{"formula": "Mg7BeS6Se2", "sg": "P3m1", "xc": "DFT-HSE06", "volume [Å^3/atom]": 22.4}
{"formula": "Mn2CoFe3", "sg": "C2/m", "case": "biaxially strained by +1.6% in the (001) plane", "xc": "DFT-HSE06", "magnetic moment per atom [μB per atom]": 2.91}
{"formula": "NaNbO3", "sg": "Pm-3m", "case": "at 2 GPa", "xc": "DFT-r2SCAN", "minimum optical phonon frequency ω_min at the Γ point (imaginary modes negative) [cm^-1]": -176.9}
{"formula": "NiPt4RuSi4", "sg": "Amm2", "case": "uniaxial [100] strain of +1%", "xc": "N12", "mean density of states in a window of roughly ±0.2 eV centred on E_F [states/eV per atom]": 0.478}
{"formula": "Ag2CuSnTe4", "sg": "Fmm2", "xc": "DFT-r2SCAN", "mean density of states in a window of roughly ±0.4 eV centred on E_F [states/eV per atom]": 0.440}
{"formula": "SC16 GaAs", "sg": "Pa-3", "expt.": "GaAs (F-43m): volume 22.59 Å³/atom (diffraction)", "xc": "Tersoff (force field)", "volume [Å^3/atom]": 20.5}
{"formula": "Al3Cu6Eu2Ba", "sg": "C2/m", "xc": "HSE12s", "mean density of states in a window of roughly ±0.4 eV centred on E_F [states/eV per atom]": 0.427, "spin polarization near the Fermi level [%]": -4.86, "maximum atom-resolved spin moment [μ_B]": 7.005}
{"formula": "Al3In2PAs4", "sg": "Imm2", "case": "biaxially strained by +3% in the (001) plane", "xc": "DFT-HSE06", "calculated energy band gap [eV]": 1.77}
{"formula": "Zr3CN2", "sg": "P63/mmc", "xc": "DFT-PBEsol", "volume [Å^3/atom]": 12.1}
{"formula": "Ni5Co2Mn2", "sg": "C2/m", "xc": "PBEsol+DMFT", "largest long-lived d-shell local moment in the paramagnetic state [μ_B]": 3.064, "maximum instantaneous local moment of a d shell [μ_B]": 3.354}
{"formula": "Ag3BiSe4", "sg": "Pmm2", "xc": "SOGGA", "mean density of states in a window of roughly ±0.4 eV centred on E_F [states/eV per atom]": 0.669}
{"formula": "Zn6SSe2Te3", "sg": "Amm2", "xc": "PET-MAD-S 1.6+D3(BJ) (machine-learned potential)", "Voigt–Reuss–Hill shear modulus [GPa]": 27.09, "Young's modulus (Voigt–Reuss–Hill average) [GPa]": 70.18, "frequency of the highest optical mode at Γ in the computed cell [cm^-1]": 287.3, "energy relative to the Pmm2 ordering [meV per atom]": 0.548, "ν_VRH": 0.295, "v_L (polycrystal) [km/s]": 4.135}
{"formula": "SrCu2O2", "sg": "I41/amd", "case": "+2% biaxial strain in the (100) plane", "xc": "DFT-PBEsol", "remark": "doubtful: two programs disagree under PBEsol", "effective mass of electrons [m_0]": 0.52}
{"formula": "C4H4Cl2", "sg": "P-1", "case": "under an applied pressure of 6 GPa", "xc": "HSE06+D3", "calculated min. direct gap [eV]": 2.868, "harmonic average of the effective mass of holes over crystal directions [m_0]": 1.620}
{"formula": "InGaPAs", "sg": "Pmm2", "xc": "PET-OMat-S (machine-learned potential)", "volume [Å^3/atom]": 25.1}
{"formula": "Ta7Mo", "sg": "C2/m", "xc": "DFT-r2SCAN", "volume [Å^3/atom]": 17.8}
{"formula": "GaCr2C MAX phase", "case": "uniaxial [0001] strain of +3%", "xc": "TM", "volume [Å^3/atom]": 10.9}
{"formula": "Ca3PSb", "sg": "Pmmn", "xc": "GLLB-SC", "harmonic average of the effective mass of holes over crystal directions [m_0]": 0.507}
{"formula": "Ag3AsO3", "sg": "R3c", "case": "biaxially strained by +1.5% in the (0001) plane", "xc": "DFT-PBEsol", "calculated min. direct gap [eV]": 2.103}
{"formula": "Y4PbPTe2", "sg": "Imma", "xc": "DFT (LDA)", "volume [Å^3/atom]": 26.3}
{"formula": "Al5Cu4Mn", "sg": "P4/mmm", "case": "biaxially strained by -2.25% in the (100) plane, cell otherwise fixed", "xc": "GAM", "calculated energy band gap [eV]": 0.00}
{"formula": "Ni3Co2Fe3Mn2", "sg": "P4/mmm", "xc": "DFT-HSE06", "mean density of states in a window of roughly ±0.2 eV centred on E_F [states/eV per atom]": 0.368, "spin polarization near the Fermi level [%]": -45.07, "maximum atom-resolved spin moment [μ_B]": 3.679}
{"formula": "WNb2Hf2C5", "sg": "R3m", "case": "R3m-ordered, unlike-pair fraction 10%", "xc": "DFT-r2SCAN", "crystal density [g/cc]": 11.35, "average nearest-neighbor distance ⟨d_NN⟩ [Å]": 2.243, "a-axis lattice constant [Å]": 3.195, "c [Å]": 78.13}
{"formula": "NbTl3P2Cl2", "sg": "Fmm2", "xc": "HSE06@PBE", "calculated min. direct gap [eV]": 1.787}
{"formula": "Fe2MnPd", "sg": "Fm-3m", "case": "at 5 GPa", "xc": "DFT-PBEsol", "remark": "doubtful", "magnetic moment per atom [μB per atom]": 1.93}
{"formula": "As2O5", "sg": "P63/mmc", "xc": "SOGGA11", "effective mass of electrons [m_0]": 0.70}
{"formula": "WTaCo8Al2", "sg": "P3m1", "xc": "DFT-PBEsol", "crystal density [g/cc]": 10.55, "average nearest-neighbor distance ⟨d_NN⟩ [Å]": 2.407, "a-axis lattice constant [Å]": 4.643, "c [Å]": 7.505, "average nearest-neighbor distance at the 16-coordinate Ta site [Å]": 2.759}
{"formula": "CO2-I", "xc": "r²SCAN-L", "remark": "doubtful", "harmonic average of the effective mass of holes over crystal directions [m_0]": 5.605}
{"formula": "GaRu2Mn", "sg": "R-3m", "xc": "DFT-r2SCAN", "a-axis lattice constant [Å]": 4.217, "c [Å]": 10.30, "crystal density [g/cc]": 10.26, "average nearest-neighbor distance ⟨d_NN⟩ [Å]": 2.576, "minimum first-shell distance around Ga [Å]": 2.576, "first-shell Ga bond distance (max.) [Å]": 2.581}
{"formula": "TaSn2S2Se4", "sg": "C2/m", "xc": "r²SCAN+D3(BJ)", "minimum first-shell distance around S [Å]": 2.560, "first-shell S bond distance (max.) [Å]": 2.610}
{"formula": "ordered SrSe0.8Te0.2", "sg": "I4/m", "xc": "DFT-PBEsol", "enthalpy of formation [eV/atom]": -1.99}
{"formula": "Zn4Cd4Se7Te", "sg": "Pmm2", "xc": "DFT-PBEsol", "a-axis lattice constant [Å]": 4.173, "unit-cell edge length b [Å]": 8.315, "c [Å]": 11.93, "crystal density [g/cc]": 5.584, "average nearest-neighbor distance ⟨d_NN⟩ [Å]": 2.512}